| Formula | Space group | System | Theory | Remark | Result | experimental value |
|---|---|---|---|---|---|---|
| SnNiAg2 | P4/nmm, No. 129 | (110) in-plane biaxial strain of +3% | r²SCAN | - | D(E) averaged from about 0.2 eV below to about 0.2 eV above E_F 0.465 states/eV per atom; mean in-plane stress σ_∥ (positive = tensile) 3.294 GPa | - |
| WP2 | Cmc2_1, No. 36 | - | MACE-MPA-0 (machine-learned potential) | - | mean atomic volume 14.6 Å3/atom | volume = 14.64 Å³/atom (diffraction) |
| Bi4O4SeTe | C2/m, No. 12 | [001] axis strained uniaxially by +3% | GGA-PBE | - | calculated band gap 0.00 eV | - |
| TiZrO4 | Pmn2_1, No. 31 | - | GGA-PBE | - | mean atomic volume 19.3 Å3/atom | - |
| HfSiO4 | I-4m2, No. 119 | - | DFT-LDA | doubtful: it includes the strain energy of another functional's geometry | ΔH_f -3.44 eV per atom | HfSiO4 (hafnon (zircon structure), I41/amd): formation enthalpy = -2050.6 kJ/mol (298 K, drop solution calorimetry) |
| Sn6Ni3Gd | Pmmn, No. 59 | - | PBE+U | - | calculated k-mesh bandgap (can be wider than the actual bandgap, values under 0.1 eV given as 0) 0.00 eV | - |
| SiSn | P6_3mc, No. 186 | at 8 GPa | HSE06@PBE | - | calculated band gap 0.94 eV | - |
| Zn2Cd4S3Se3 | P3m1, No. 156 | - | GGA-PBEsol | - | lattice constant a 4.091 Å; c-axis length 20.31 Å; ρ_calc 5.152 g cm⁻³; mean nearest-neighbor separation 2.482 Å; shortest Cd–X distance (X in the first shell) 2.509 Å; longest center-to-vertex distance in the Cd coordination polyhedron 2.636 Å | - |
| PbInSe | R-3m, No. 166 | same cell size and shape as InPbTe | DFT-LDA | - | D(E) averaged from about 0.2 eV below to about 0.2 eV above E_F 0.140 states/eV per atom | - |
| MoTa6 | C2/m, No. 12 | [010] axis strained uniaxially by +2% | GGA-PBEsol | - | mean atomic volume 17.4 Å3/atom | - |
| Cd4SSe2Te | P3m1, No. 156 | (0001) in-plane biaxial strain of -1.5% | r²SCAN | - | calculated band gap 0.39 eV | - |
| PtCoSi2 | Pmc2_1, No. 26 | (001) in-plane biaxial strain of +0.75% | GGA-PBEsol | - | longest center-to-vertex distance in the Si coordination polyhedron 2.724 Å; strain component in the direction normal to (001) -0.592 % | - |